Simulation summary

compound  space group  case  method  remark  result  observed
ZrTiN2  C2/m  -3% uniaxial strain along [001]  DFT (PBEsol)  -  volume per atom 10.5 Å^3/atom  -
PbSc2Te4  I-4m2, No. 119  at 3 GPa  DFT (PBE)  -  computed band gap 0.28 eV  -
ordered Cd0.25Zn0.75Te  Cm, No. 8  -2.25% biaxial strain in the (001) plane  DFT (PBEsol)  -  largest Cd–ligand distance in the first coordination shell 2.770 Å; strain perpendicular to the (001) plane 2.277 %  -
Cd2ZnS2Se  Cm  -  DFT (LDA)  -  computed lowest direct band-gap energy E_dir 0.874 eV  -
NbCu  R-3m, No. 166  -  SevenNet-l3i5 (machine-learned potential)  -  C11 133.3 GPa; C12 124.7 GPa; C13 56.53 GPa; C33 295.7 GPa; C44 47.10 GPa  -
Zr3TiS8  -  sheet, on the lattice of HfZr3S8  DFT (r2SCAN)  -  electron affinity 5.56 eV  -
Cs4EuMg3F12  R-3m, No. 166  -  PBE+U  -  volume per atom 18.5 Å^3/atom  -
Ga2BAs3  P3m1, No. 156  at 0.5 GPa  SevenNet-0 (machine-learned potential)  -  volume per atom 19.8 Å^3/atom  -
HfTiSe2Te2  P3m1, No. 156  -  rVV10  -  volume per atom 27.1 Å^3/atom  -
Ta4CN  P31m, No. 157  -  PET-MAD-S 1.6 (machine-learned potential)  -  minimum optical phonon frequency ω_min at the Γ point (imaginary modes negative) 81.55 cm^-1  -
GaBNP  P3m1, No. 156  -  PET-OMat-S (machine-learned potential)  -  volume per atom 12.1 Å^3/atom  -
Ge2Bi2Te5  Cm, No. 8  -  DFT (PBE)  -  length of lattice vector a 13.84 Å; b 6.213 Å; lattice parameter c 9.754 Å; density ρ 6.572 g/cm3; avg. NN distance r_NN 2.883 Å; cell angle beta (conventional cell) 133.7 °  Ge2Bi2Te5 (trigonal, P-3m1): density 7.244 g/cm³ (from X-ray cell)
zinc-blende niobium(III) nitride  -  -  DFT (PBE)  doubtful: it includes the strain energy of another functional's geometry  formation energy per atom -0.74 eV atom⁻¹  NbN (hexagonal): formation enthalpy -56.8 kcal/mol
Fe5B2Si  I4/mcm, No. 140  -  AM05  -  magnetic moment 1.10 μB per atom  net moment 1.13 μB/atom (at 5 K, from the magnetisation in 5 T, on a polycrystal)
LaZnPO  P4/nmm, No. 129  +1% biaxial strain in the (100) plane  GW (G₀W₀@PBE)  -  computed lowest direct band-gap energy E_dir 1.421 eV  unstrained LaZnPO (P4/nmm): band gap 1.5 eV (approximate)
Rb2SnPbI6  P4/mmm, No. 123  -  DFT (PBE)  -  electron effective mass m* 0.11 m_e  -
Mo3SnTe8  P-6m2, No. 187  -  DFT (r2SCAN)  doubtful: it includes the strain energy of another functional's geometry  formation energy per atom -0.18 eV atom⁻¹  -
Fe3C2Ge  P6_3/mmc, No. 194  -  PET-OMat-S (machine-learned potential)  without LO-TO splitting  highest Γ-point phonon frequency 603 cm^-1  -
In2ScAlN4  Cm, No. 8  -2% uniaxial strain along [100]  WC  -  directionally averaged hole effective mass (harmonic mean) 1.221 m_e; elastic strain energy 2.827 meV per atom; uniaxial stress (tension positive) -3.240 GPa  -
4H-cadmium diiodide  -  -  PBE+D3(BJ)  -  energy relative to the R3m phase -1.31 meV per atom  -
cubic lanthanum aluminium oxide  -  -  DFT (PBEsol)  -  volume per atom 10.7 Å^3/atom  volume 11.11 Å³/atom (diffraction)
CoPS4  -  2D sheet  r2SCAN+rVV10  doubtful: it includes the strain energy of another functional's geometry  formation energy per atom -0.38 eV atom⁻¹  -
K2SrNiN6O12  Fm-3, No. 202  at 4.5 GPa  DFT (r2SCAN)  -  length of lattice vector a 10.13 Å; density ρ 3.201 g/cm3; avg. NN distance r_NN 1.503 Å; smallest first-neighbour distance of potassium 2.924 Å; largest K–ligand distance in the first coordination shell 2.924 Å; ΔV/V -8.414 %  K2SrNiN6O12 (J2_1 or related cubic structure, Fm-3) at ambient pressure: a = 10.51 Å
Sb2GaP3  Imm2  -  DFT (PBEsol)  -  density ρ 5.296 g/cm3; avg. NN distance r_NN 2.498 Å; length of lattice vector a 3.881 Å; b 15.84 Å; ⟨d_NN⟩ (Sb site, 4-fold coordination) 2.690 Å  -
HgZn2Se3  Immm, No. 71  at 5 GPa  DFT (PBE)  -  computed band gap 0.00 eV  -
stannous sulfide  -  2D sheet, +0.75% biaxial strain in its plane  DFT (LDA)  doubtful  electron effective mass m* 0.16 m_e  -
ordered Mg0.6Zn0.4O  R-3m, No. 166  at 2 GPa  DFT (LDA)  -  volume per atom 9.2 Å^3/atom  -
TiSO5  Pnma  at 6 GPa  MACE-MPA-0+D3(BJ) (machine-learned potential)  -  volume per atom 13.1 Å^3/atom  TiSO5 (Pnma) at ambient pressure: volume 12.95 Å³/atom (298 K, diffraction)
zinc-blende GaP  F-43m  -  DFT (r2SCAN)  -  computed lowest direct band-gap energy E_dir 2.281 eV  smallest direct gap 2.78 eV (zincblende, 300 K)
ordered Si0.5Sn0.5  P6_3mc, No. 186  -  TPSS  -  minimum optical phonon frequency ω_min at the Γ point (imaginary modes negative) 44.31 cm^-1  -
SrHg  Pm-3m, No. 221  -  PET-OMAD-S (machine-learned potential)  -  bulk modulus B_0 31 GPa  -
Sr3Ti2SnO9  P4/mmm  -2.4% uniaxial strain along [001], other dimensions held  MACE-MPA-0 (machine-learned potential)  -  elastic strain energy 7.620 meV per atom; uniaxial stress (tension positive) -8.320 GPa  -